DFT results

| crystal | symmetry | system | theory | remark | result | measured |
|---|---|---|---|---|---|---|
| HgMgTe₂ | R3m | - | HSE06@PBE | - | calculated widest band gap in the vicinity of the Fermi level 1.052 eV; calculated highest occupied to lowest unoccupied eigenvalue gap 1.052 eV | - |
| Cs₂NaFeBr₆ | I4/mmm | Naᵢ×, supercell of 30 atoms | hybrid DFT (HSE06) | not the ground state; doubtful | calculated widest band gap in the vicinity of the Fermi level 0.876 eV | - |
| SrBi2O6 | P-31m | Ru substituting for Bi, 1 in 6 | PBEsol+SOC | doubtful | calculated widest band gap in the vicinity of the Fermi level 0.563 eV | undoped SrBi2O6 (P-31m): optical gap = 2.0 eV (diffuse reflectance) |
| cubic BaSnO3 | Pm-3m | Cs substituting for Ba, 1 in 8 | DFT (PBEsol) | - | calculated widest band gap in the vicinity of the Fermi level 0.791 eV; calculated highest occupied to lowest unoccupied eigenvalue gap 0.000 eV | undoped BaSnO3 (cubic perovskite, Pm-3m): band gap = 2.95 eV (single crystal, optical transmission) |